First-principles data

At the PBE level, SnSi₆C₇ in I4̄m2, no. 119 (under biaxial strain of +2% in the (001) plane, other dimensions fixed) shows a calculated band gap E_g of 1.1 eV.
According to PBEsol, beta-molybdenum disilicide has a volume of 13 Å^3/atom. As measured, MoSi2 (I4/mmm) has a volume of 13.42 Å³/atom (diffraction).